compound & symmetry & theory & remark & result & experimental value \\
\hline
rock-salt InP & Fm-3m & revTPSS & - & atomic volume 21 Å³/atom & InP (F-43m): volume = 25.03 Å³/atom (diffraction) \\
chalcopyrite ZnSiN$_{2}$ & - & PBEsol & without LO-TO splitting & ω$_{max}$(Γ) 879 1/cm & - \\
AgAuBaF6 & C2 & HSE03 & doubtful: this method may have relaxed the cell to another structure than the given one & calculated minimum vertical band gap 2.440 eV & - \\
Pt$_{3}$Se$_{4}$S$_{4}$ & R3 & HSE06 & - & ΔE$_{f}$ -0.1 eV atom⁻¹ & - \\